compound, space group, system, method, result, experiment
FeSb₂, Pnnm, -2.25% isotropic strain within the (010) plane, PBEsol, strain-induced change in total energy 18.01 meV/atom; average of the two in-plane principal stresses (tension taken as positive) -6.973 GPa, -
zinc-blende CdO, -, +1.5% isotropic strain within the (001) plane, WC, volume 16.1 Å³ per atom, unstrained CdO (Fm-3m): volume 12.94 Å³/atom (diffraction)
cubic CaTiO₃, -, at a pressure of 3 GPa, GW (G0W0@PBE), calculated lowest direct bandgap 3.904 eV, "CaTiO3 (orthorhombic perovskite, Pnma) at ambient pressure: smallest direct gap 3.5 eV (Gamma-Gamma, approximate)"
AuAg, R3̄m, -, PET-OMAD-S (machine-learned potential), bulk elastic modulus 138 GPa, -
Al₂Sc₃N₅, R3̄m, -, PBEsol, calculated band-gap energy 0.20 eV, -
InGa₂AlAs₄, Pm, under uniaxial strain of +1.6% in the [010] direction, PBEsol, lattice parameter a 5.713 Å; length of lattice vector b 4.145 Å; c-axis length 8.176 Å; D_calc 4.983 g/cm³; avg. NN distance rNN 2.475 Å; min. As–1NN distance 2.444 Å, -
CaZnO₂, P3m1, -3% isotropic strain within the (112̄0) plane, rigid-ion Morse (force field), volume 14.8 Å³ per atom, -
CaPbZr₂O₆, Pmm2, at a pressure of 2.5 GPa, PBEsol, electron effective mass m* 0.89 m0, -
HfZrO₄, Cmmm, shear strain of +4.5% between the [100] and [010] directions, mBJ, calculated band-gap energy 4.56 eV, -
D022 NbAl₃, -, -, PBE, volume 16.0 Å³ per atom, -
Be₅Hf, P6/mmm, shear strain of +1.5% between the [11̄00] and [0001] directions, PBE, density of electronic states g(E) within roughly 0.2 eV on either side of the Fermi level 0.229 states/eV per atom; strain-induced change in total energy 1.161 meV/atom; shear stress 2.423 GPa, -
BaSr₂Hf₃O₉, P3̄m1, -, HSE06, calculated lowest direct bandgap 5.488 eV, -